| compound | space group | method | calculated band gap [eV] | measured |
|---|---|---|---|---|
| tetragonal UPS | P4/nmm | HSE | 0.00 | band gap = 0 eV (metallic, no gap) |
| MgPaUO6 | P-31c | HSE | 3.73 | - |
| CaSnS2 | P21/c | HSE | 1.32 | - |
| cubic Ca3Ni6Zn2 | Im-3m | r²SCAN | 0.00 | - |